Calculated properties

Within hybrid DFT (HSE06), tetragonal CdZnGe2P4 (I-4) is found to have a net magnetic moment μ of 0.00 μB per atom. Within r2SCAN's bands with HSE06's correction to the gap (with spin-orbit coupling), 1T-HfSe2 (P-3m1) (temperature: 300, doping: 20) is found to have a calculated signed energy gap E_g including SOC (negative for overlapping bands) of 0.99 eV. AgHg2InSe4 (Cm) was studied in hybrid DFT (HSE06), where its calculated band gap E_g equals 0.23 eV. Within r2SCAN+rVV10, monoclinic Ag2CdSnSe3S (Pc) is found to have a net magnetic moment μ of 0.00 μB per atom. cubic LiNiSn2 (Fm-3m) was studied in r2SCAN, from the Fermi surface, where its ⟨ħω_p⟩ equals 6.17 eV. Within hybrid DFT (HSE06), orthorhombic HfV2O6 (Pbcn) is found to have a calculated minimum direct band gap of 2.20 eV, a D_calc of 6.84 g/cm^3 and a decomposition energy ΔE_d (compound minus competing phases) of 30 meV atom⁻¹. Within DFT (r2SCAN), a (01-12)-oriented rhombohedral Na3AgS2 surface (R-3c) is found to have a surface energy σ of 0.44 J m⁻². Within DFT (r2SCAN), orthorhombic K2PdO2 (Immm) is found to have a ΔH_f of -1.19 eV per atom. Within ensemble Monte Carlo (on r2SCAN's valleys corrected by HSE06), chalcopyrite LiInSe2 is found to have an electron velocity roll-off from the peak field E_p to 2E_p of 31 %, a maximum electron drift velocity of 1.38 10⁷ cm/s, an E-field to attain 90% of max. electron velocity of 56 kV/cm, a μ_e along the field (Monte Carlo) of 300 cm² V⁻¹ s⁻¹, a field E_p at the maximum of the electron velocity-field characteristic of 76 kV/cm and an average carrier energy for electrons under a 100 kV/cm applied field of 0.400 eV. Ho4BBr5 (C2/m) was studied in r2SCAN+rVV10, where its average volume per atom equals 26.2 Å³ per atom. a (114)-oriented orthorhombic La3Ag2Zn2Si4 surface (Immm) was studied in DFT (r2SCAN), where its surface energy σ equals 1.11 J m⁻². a (001)-oriented monoclinic HfMo2O8 surface (C2/c) was studied in DFT (r2SCAN), where its surface energy σ equals 0.59 J m⁻². Within r2SCAN+DMFT at 600 K with a fixed double counting, trigonal Fe2Co3Al (P-3m1) (double counting: fixed, bands: r2scan, kelvin: 600) is found to have a relative change in ρ at one-tenth of the assumed scattering rate of 5 %, a paramagnetic PF (DMFT, 600 K) of 1.6 μW/(cm K²) and an electronic contribution to the thermal conductivity of the paramagnetic phase at 600 K (DMFT) of 9.2 W m-1 K-1. Within r2SCAN+rVV10, a (331)-oriented cubic ordered ScMg0.5Hg0.5 surface (Fm-3m) is found to have a surface energy σ of 1.37 J m⁻². SrCa2CdO4 (Cmmm) (temperature: 300) was studied in Boltzmann equation in PET-MAD, on a structure that the potential relaxed and DFT didn't, where its mean LTC at 300 K (phonon Boltzmann equation, machine-learned force field) equals 6.83 W m-1 K-1, its BTE-calculated κ_latt in the direction of easiest heat flow at 300 K (ML interatomic potential) equals 7.71 W m-1 K-1, its smallest eigenvalue of κ_lat (ML potential, phonon BTE, T = 300 K) equals 6.39 W m-1 K-1, its max/min LTC anisotropy at 300 K (MLIP-BTE) equals 1.21, its average lattice thermal conductivity without isotope scattering at 300 K from the Boltzmann transport equation with a machine-learned interatomic potential equals 6.89 W m-1 K-1 and its mean frequency-normalised phonon linewidth at 300 K from MLIP-based Boltzmann transport equals 3.18 %. orthorhombic Y4ZnGa3 (Imm2) was studied in revTPSS, where its average volume per atom equals 23.3 Å³ per atom. Within Boltzmann equation in the hybrid HSE06, monoclinic Sr2Ti3O8 (C2/m) is found to have a mode-averaged relative phonon linewidth ⟨Γ/ω⟩ (HSE06 + BTE, 300 K) of 19.07 %. monoclinic Ge2Te3 (C2/m) was studied in hybrid DFT (HSE06), where its calculated minimum direct band gap equals 1.64 eV. Within DFT (r2SCAN), kappa-Co3AlC (Pm-3m) is found to have an average volume per atom of 10.3 Å³ per atom. Ca3Ag4 (R-3) was studied in DFT (PBEsol), where its average volume per atom equals 23.5 Å³ per atom. monoclinic BaMg3Hg2 (C2/m) was studied in DFT (r2SCAN), where its ρ(300 K) equals 47.3 micro-ohm cm. Within r2SCAN, harmonic, orthorhombic Sc3SeS2 (Immm) is found to have a lowest zone-centre optical mode frequency calculated with r2SCAN (negative if imaginary) of 58 cm^-1, a r2SCAN maximum zone-center phonon frequency without the nonanalytic correction of 327 cm^-1, a minimum r2SCAN phonon frequency at cell-doubling zone-boundary points (negative if imaginary) of -64 cm^-1, a largest imaginary phonon frequency (r2SCAN, given as negative, 0 if none) of -64 cm^-1 and a phonon cutoff frequency from r2SCAN of 328 cm^-1. orthorhombic PrIrIn2 (Cmcm) was studied in DFT (r2SCAN) (remark: 4f moments left out), where its net magnetic moment μ equals 0.00 μB per atom. Within optB86b-vdW, tetragonal SnF4 (I4/mmm) is found to have an average volume per atom of 13.4 Å³ per atom. Experimentally, it has a volume of 13.01 Å³/atom (diffraction). a (310)-oriented monoclinic BaMn3O6 surface (C2/m) was studied in DFT (r2SCAN), where its surface energy σ equals 0.84 J m⁻². Within r2SCAN, from the optical spectrum, tetragonal Mg2ZrSn (P4/mmm) is found to have a conduction-electron plasma energy of 4.03 eV. Within hybrid DFT (HSE06), orthorhombic Mg4TiN4 (Cmcm) (temperature: 300) is found to have a κ_L,c (300 K, BTE, HSE06) of 14.89 W m-1 K-1 and a relative increase in HSE06 κ_ph at T = 300 K with all elements monoisotopic of 1.61 %. orthorhombic Hf4GaC2 (Cmcm) was studied in DFT (r2SCAN), where its ΔH_f equals -0.84 eV per atom. Within r2SCAN+DMFT at 600 K, tetragonal Sr4Nb3O10 (I4/mmm) (double counting: following, kelvin: 600) is found to have a magnetic-ion PDOS normalized to the total DOS at the poorer DMFT gap edge (0 when the gap is absent or determined by a wide band) of 0.00 %. Within r2SCAN, on the structure from r2SCANh, orthorhombic SnWO4 (Pnna) is found to have an ε_∞ (r2SCAN) of 6.29. Within r2SCANh, of the electrons alone, at long wavelengths, Li2MgGeO4 (Pmn21) is found to have a birefringence δ of 0.029 and a refr. index of 1.653. a (211)-oriented cubic Zr2TcCo surface (Fm-3m) was studied in DFT (r2SCAN), where its surface energy σ equals 2.46 J m⁻².